TeSe4 [#9]
functional: hybrid DFT (HSE06)
calculated least direct gap: 1.33 eV
experimental value: Te0.2Se0.8 (alloy, P3121): band gap = 1.53 eV (film, transmittance and reflectance)

ordered CdTe0.75Se0.25 [#25]
functional: r2SCAN+rVV10
binding energy of a hydrogen-like donor: 11.4 meV
orbital radius of a hydrogen-like donor: 59.9 Å
static permittivity that screens a point charge: 10.5

Zr4PTe5 [C2/m]
functional: DFT (r2SCAN)
density: 6.34 g/cm³
energy above competing phases: 19 meV/atom
cohesive energy: 4.92 eV/atom
states at Fermi level: 0.32 per eV per atom

M-NdNbO4
functional: the Hubbard-I limit (on PBEsol, with multiplets scaled to measurement)
f ion's valence in the Hubbard-I limit: 3
energy to bring an electron from the filled bands into the f shell, in the Hubbard-I limit: 5.7 eV